DFT results

Calculations on monoclinic Ge8S2Se3Te3 (#6) with rVV10 yield a unit cell dimension a of 8.984 Å, a b-axis length of 4.040 Å and a unit-cell edge length c of 11.66 Å. Calculations on orthorhombic PbSi2C3 (#44) with PBE yield a unit cell dimension a of 3.277 Å, a b-axis length of 9.913 Å, a unit-cell edge length c of 4.707 Å, a ρ of 6.502 g/cm^3, a mean NN distance of 1.950 Å and a minimum nearest-neighbour distance of 1.883 Å. Calculations on the point defect Sc_Ti in trigonal TiMoS2Te2 (#156) (1 in 4) with rev-vdW-DF2 yield a unit cell dimension a of 3.439 Å, a unit-cell edge length c of 13.13 Å, a ⟨d⟩ from the doped site to its 3 NNs of 2.448 Å and a per-atom volume change ΔV/V0 of 1.205 %. Calculations on sulvanite copper tantalum sulfide with PBE yield a unit cell dimension a of 5.567 Å. As measured, Cu3TaS4 (P-43m) has a = 5.519 Å (powder, X-ray diffraction). Calculations on N substituting for C (site 3 of 3) in NbTi3C4 (Pmmm) (1 in 16) with PBEsol yield a unit cell dimension a of 3.066 Å, a b-axis length of 4.333 Å, a unit-cell edge length c of 6.124 Å, a ⟨d⟩ from the doped site to its 6 NNs of 2.183 Å and a per-atom volume change ΔV/V0 of -0.304 %. With PBEsol, we obtain for double perovskite La2CrFeO6 (#148) a unit cell dimension a of 5.520 Å and a unit-cell edge length c of 13.20 Å. With r2SCAN, we obtain for the point defect Zr_Ti in D022 titanium trialuminide (1 in 9) a unit cell dimension a of 3.837 Å, a unit-cell edge length c of 8.602 Å, a ⟨d⟩ from the doped site to its 12 NNs of 2.862 Å and a per-atom volume change ΔV/V0 of 1.318 %. With PBEsol, we obtain for the point defect Hg_Ga in rhombohedral GaAlO3 (#148) (1 in 8) a unit cell dimension a of 4.930 Å, a unit-cell edge length c of 13.36 Å, a ⟨d⟩ from the doped site to its 6 NNs of 2.226 Å and a per-atom volume change ΔV/V0 of 2.761 %. With r2SCAN, we obtain for the point defect Sb_As (site 2 of 2) in orthorhombic ordered AlP0.25As0.75 (#25) (1 in 12) a unit cell dimension a of 3.998 Å, a b-axis length of 8.000 Å, a unit-cell edge length c of 5.653 Å, a ⟨d⟩ from the doped site to its 4 NNs of 2.612 Å and a per-atom volume change ΔV/V0 of 1.643 %. Calculations on InGa4Sb5 (Cm) with PBEsol yield a unit cell dimension a of 7.579 Å, a b-axis length of 4.399 Å, a unit-cell edge length c of 18.06 Å and an interaxial angle β in the conventional cell of 98.00 deg. Calculations on the point defect Ta_Nb in tetragonal NbSiAs (#129) (1 in 8) with r2SCAN yield a unit cell dimension a of 3.503 Å, a unit-cell edge length c of 7.910 Å, a ⟨d⟩ from the doped site to its 9 NNs of 2.694 Å and a per-atom volume change ΔV/V0 of -0.061 %. With PBEsol, we obtain for a sheet of W2S3Se a unit cell dimension a of 3.177 Å, a b-axis length of 5.497 Å and a separation of the outermost nuclei along the surface normal of 3.291 Å. With PBE+D3(BJ), we obtain for the point defect As_S (next to 3 Hf) in trigonal HfSnS4 (#164) (1 in 16) a unit cell dimension a of 3.641 Å, a unit-cell edge length c of 11.40 Å, a ⟨d⟩ from the doped site to its 3 NNs of 2.690 Å and a per-atom volume change ΔV/V0 of -1.100 %. Calculations on SnGeSb2Te5 (Cm) with r2SCAN yield a unit cell dimension a of 13.66 Å, a b-axis length of 6.170 Å and a unit-cell edge length c of 9.687 Å. With r2SCAN, we obtain for monoclinic Ge2BiSbTe5 (#8) (remark: doubtful: the k-mesh, or the interpolation on it, may be too coarse) a unit cell dimension a of 13.73 Å, a b-axis length of 6.022 Å, a unit-cell edge length c of 9.748 Å, a ρ of 6.256 g/cm^3, a mean NN distance of 2.842 Å and a mean separation ⟨d⟩ between antimony and its 6 closest neighbors of 3.093 Å. Calculations on the point defect Sb_V in tetragonal TiVO4 (#113) (1 in 4) with PBEsol yield a unit cell dimension a of 4.591 Å, a unit-cell edge length c of 5.877 Å, a ⟨d⟩ from the doped site to its 6 NNs of 1.992 Å and a per-atom volume change ΔV/V0 of 3.152 %.